Task: estimate the CAM-B3LYP result for Ba₃Ho₂P₄S₁₆ [Pbcn] (r2SCAN-optimized structure) (remark: 4f levels left out).
Answer: calculated Eg 6.33 eV

Q: What does r2SCAN0 give for Cu2ZnSnSe4 [I-42m]?
A: The unit cell dimension a is 5.669 Å and the c-axis length is 11.457 Å.
When it is measured, a = 5.681, c = 11.34 Å (stannite, 300 K).

Q: What does PBE0 give for Ca2MgSi2O7 [P-421m]?
A: The calculated Eg is 7.01 eV.
Experimentally, it has an optical gap of 7.0 eV (roughly, between 10 K and room temperature, from the excitation spectra of Eu²⁺).

Task: estimate the r2SCANh result for CaTi2O4-type MgCr₂O₄.
Answer: isotropic modulus of rigidity 110 GPa, isotropic Young's modulus 281 GPa, isotropic Poisson ratio ν 0.277, elastic stiffness constant C11 419 GPa, elastic stiffness constant C12 121 GPa and elastic stiffness constant C13 76.7 GPa

Task: estimate the r2SCANh result for CoBr2 [P-3m1].
Answer: formation energy per atom -0.88 eV atom⁻¹
Measurements on it find a formation enthalpy of -52.8 kcal/mol (298 K).

Task: estimate the SCAN result for rock-salt PbTe [Fm-3m].
Answer: cell volume per atom 34.2 A^3/atom
In experiments on it, the volume is 33.36 Å³/atom (120 K, diffraction).

Task: estimate the rVV10 result for LuNi [Pnma].
Answer: cell volume per atom 18.9 A^3/atom

Q: What does DFT (LDA) give for rhombohedral Sb₂Te₃?
A: The cell volume per atom is 30.7 A^3/atom.
As measured, Sb2Te3 (R-3m) has a volume of 31.97 Å³/atom (302 K, diffraction).

Q: What does SCAN give for Cs3Bi2I6Cl3 [P-3m1]?
A: The unit cell dimension a is 8.300 Å and the c-axis length is 10.063 Å.
Experiment gives Cs3Bi2I6Cl3 (P-3m1) a = 8.244, c = 10.034 Å (trigonal layered <111> halide perovskite, 300 K, synchrotron powder XRD refinement).

Q: What does DFT-r2SCAN give for RbBO₂ [R-3c]?
A: The cohesive energy is 5.57 eV atom⁻¹.

Task: estimate the an optimally tuned hybrid with spin-orbit coupling result for M'-YTaO4 [P2/c] (on the r2SCAN structure).
Answer: calculated Eg 6.39 eV
In experiments on it, the band gap is 5.1 eV (powder, absorption edge and luminescence excitation).

Task: estimate the PBE0 result for orthorhombic EuF₃.
Answer: unit cell dimension a 6.634 Å, unit-cell edge length b 7.029 Å and c-axis length 4.402 Å
Experimentally, it has a = 6.623, b = 7.018, c = 4.396 Å (293 K, X-ray diffraction, on the paper's own axes).

Task: estimate the r2SCAN+D4 result for CoP₂ [P2₁/c].
Answer: formation energy per atom -0.56 eV atom⁻¹

Q: What does BEEF-vdW, Reuss's bound, as under hydrostatic pressure give for K₂Mg(CO₃)₂ [R-3m]?
A: The incompressibility is 45 GPa.
In experiments on it, the bulk modulus is 57 GPa (single crystal, synchrotron single-crystal XRD in a diamond-anvil cell).

Task: estimate the revTPSS, Reuss's bound, as under hydrostatic pressure result for xenotime TmPO₄.
Answer: incompressibility 146 GPa
When it is measured, the bulk modulus is 144 GPa (zircon, 300 K, high-pressure XRD).

Q: What does r2SCAN+D3 give for hambergite (Be₂(BO₃)(OH))?
A: The static dielectric constant ε0 is 4.7.

Q: What does B3LYP give for InSb₂S₄Cl [C2/m]?
A: The calculated Eg is 2.62 eV.
In experiments on it, the band gap is 1.8 eV (UV-vis diffuse reflectance).

Q: What does RPBE give for Na2O2 [P-62m]?
A: The formation energy per atom is -0.94 eV atom⁻¹.
Experimentally, it has a formation enthalpy of -1.307 eV/atom (298 K).

Task: estimate the MS2 result for tistarite (Ti₂O₃).
Answer: unit cell dimension a 5.100 Å and c-axis length 13.724 Å
Measurements on it find a = 5.149, c = 13.642 Å (corundum, 298 K).

Q: What does B3LYP give for SnP₂S₆ [R3] (remark: it relaxed far from the starting structure)?
A: The cell volume per atom is 40.8 A^3/atom.

Q: What does DFT-HSE06 give for CsDyCdSe3 [Cmcm] (on the r2SCAN+rVV10 structure) (remark: 4f levels left out)?
A: The calculated lowest direct bandgap is 3.12 eV.
As measured, CsDyCdSe3 (Cmcm) has a band gap of 2.51 eV (single crystal, (001) face).

Q: What does BEEF-vdW give for Tl3TaS4 [I-43m]?
A: The cell volume per atom is 31.4 A^3/atom.
As measured, it has a volume of 28.20 Å³/atom (diffraction).

Q: What does HSE06+D3 give for SrAuSi₃ [I4mm]?
A: The cell volume per atom is 18.4 A^3/atom.

Task: estimate the DFT-PBE result for corundum (Al₂O₃).
Answer: unit cell dimension a 4.807 Å and c-axis length 13.118 Å
When it is measured, a = 4.759, c = 12.91 Å.